| compound | symmetry | observed | method | volume per atom [A^3/atom] |
|---|---|---|---|---|
| half-Heusler FeNbSb | - | - | HSEsol | 16.6 |
| KF | No. 194 | KF (Fm-3m): volume = 19.11 Å³/atom (diffraction) | r²SCAN | 18.8 |
| cubic pyrochlore AgSbO₃ | - | volume = 13.44 Å³/atom (298 K, diffraction) | r²SCAN | 13.6 |
| Ga₃CuP₂S₂ | No. 6 | - | r²SCAN | 19.5 |
| Pd₄LiO₅ | No. 131 | - | r²SCAN | 12.0 |
| Ca2(CN2)Cl2 | C2/m | - | r²SCANh | 18.2 |
| PdAs₂ | No. 15 | PdAs2 (Pa-3): volume = 17.87 Å³/atom (diffraction) | r²SCAN | 19.9 |
| Sc₂TeO₆ | No. 136 | - | r²SCAN | 11.8 |
| YMgGa | P63/mmc | YMgGa (P-62m): volume = 22.47 Å³/atom (293 K, diffraction) | r²SCAN | 22.6 |
| 1T-NiTe₂ | No. 164 | volume = 22.94 Å³/atom (diffraction) | r²SCAN+rVV10 | 22.6 |
| MoPbO₄ | No. 14 | MoPbO4 (I41/a): volume = 14.90 Å³/atom (diffraction) | r²SCAN | 13.9 |
| TiHfO₄ | No. 60 | - | r²SCAN | 11.4 |
| Cr₄YLa₃O₁₆ | No. 115 | - | r²SCAN+U | 14.5 |
| InGeAsS | No. 186 | - | r²SCAN+rVV10 | 25.1 |
| Cd₄Cu₅Mg | No. 123 | - | r²SCAN | 15.6 |
| NiAs-type MnO | - | MnO (Fm-3m): volume = 10.97 Å³/atom (diffraction) | r²SCAN+U | 11.0 |
| ZnSc₂B₆ | No. 166 | - | r²SCAN | 9.8 |
| Zn₂Be₄₉Pt₁₂HfLu₃Li₅ | No. 25 | - | r²SCAN | 10.2 |
| Al₇ScN₈ | No. 156 | - | r²SCAN | 10.9 |
| Co₂NiCaO₆ | No. 176 | - | r²SCAN | 11.2 |
| Cu₃Li₄Ge₂C₆ | No. 164 | - | r²SCAN | 13.1 |
| Mg2SnTa2O9 | R-3c | - | HSE | 11.3 |
| TaMg₂LaN₄ | No. 152 | - | r²SCAN | 14.7 |
| Co₂V₃SiO | No. 227 | - | r²SCAN | 10.8 |